Calculated properties

Calculations on Ra3Fe4CrO12 (No. 5) with PBE+U yield a volume of 18 Å³/atom. With r2SCAN, we obtain for Sc2Bi (No. 129) a volume of 25 Å³/atom. With PBE, we obtain for Cs2Tl7I9 (No. 12) a volume of 76 Å³/atom. Calculations on CaAuPb (No. 62) with r2SCAN yield a volume of 25 Å³/atom. Calculations on NbCuAl (No. 63) with PBE yield a volume of 15 Å³/atom. Calculations on BaC2O4·H2O (C2/m) with r2SCAN+rVV10 yield a volume of 11 Å³/atom. Measurements on BaC2O4·H2O (C2/m) find a volume of 11.55 Å³/atom (293 K, diffraction). Calculations on BaGa2F8 (No. 123) with r2SCAN+rVV10 yield a volume of 16 Å³/atom. With PBE, we obtain for α-NaVO3 (No. 15) a volume of 15 Å³/atom. In experiments on NaVO3 (Cc), the volume is 13.74 Å³/atom (diffraction). With r2SCAN, we obtain for HfPdGa (No. 189) a volume of 17 Å³/atom. Experimentally, HfPdGa (P-62c) has a volume of 16.99 Å³/atom (293 K, diffraction). With PBE, we obtain for BaZn(SeO3)2 (No. 2) a volume of 22 Å³/atom. Calculations on BiFe3O3(TeO3)3 (No. 161) with r2SCAN+U yield a volume of 16 Å³/atom. Calculations on Ba4Mn2Ti3As2O9 (No. 107) with r2SCAN+rVV10 yield a volume of 16 Å³/atom. With r2SCAN+rVV10, we obtain for Tl2NbOF5 (No. 107) a volume of 18 Å³/atom. Calculations on PO2Cl3 (No. 4) with r2SCAN+D4 yield a volume of 21 Å³/atom. With PBE, we obtain for Sr2BeAs2 (Ibam) a volume of 25 Å³/atom. With r2SCAN+rVV10, we obtain for Cs3As2Cl9 (P-3m1) a volume of 29 Å³/atom. With PBE0, we obtain for NaFeO2 (Pna21) a volume of 14 Å³/atom. When it is measured, the volume is 13.60 Å³/atom (diffraction). With r2SCAN, we obtain for RbBaBr3 (Pnma) a volume of 43 Å³/atom. Calculations on (SCl2)(POCl3) (No. 1) with r2SCAN+D4 yield a volume of 27 Å³/atom. Calculations on AcAuSn (F-43m) with r2SCAN+rVV10 yield a volume of 30 Å³/atom. Calculations on MnWO4 (I41/a) with r2SCAN+U yield a volume of 12 Å³/atom. As measured, MnWO4 (P2/c) has a volume of 11.58 Å³/atom (diffraction). Calculations on YCuGe (No. 187) with r2SCAN yield a volume of 19 Å³/atom. Calculations on Yb2O3 (No. 12) with r2SCAN yield a volume of 13 Å³/atom. Experiment gives Yb2O3 (Ia-3) a volume of 14.18 Å³/atom (diffraction). With PBE, we obtain for rock-salt NaCl a volume of 23 Å³/atom. In experiments on it, the volume is 22.43 Å³/atom (298 K, diffraction). With r2SCAN+rVV10, we obtain for CaMg4ZnP4 (No. 6) a volume of 20 Å³/atom. With r2SCANh, we obtain for CdHfTeO6 (P-31c) a volume of 12 Å³/atom. Calculations on Zr2Ir2Pt4B (No. 139) with PBE yield a volume of 16 Å³/atom. Calculations on Th2AsI2 (No. 166) with PBE yield a volume of 37 Å³/atom. Calculations on AuF3 (No. 15) with r2SCAN+rVV10 yield a volume of 14 Å³/atom. With r2SCAN+rVV10, we obtain for V2Te2O7F2 (No. 2) a volume of 13 Å³/atom. Measurements on V2Te2O7F2 (P-1) find a volume of 13.18 Å³/atom (293 K, diffraction). With r2SCAN, we obtain for Nb2NiB2 (No. 127) a volume of 11 Å³/atom. With r2SCAN, we obtain for LaMn2Ge2 (No. 139) a volume of 20 Å³/atom.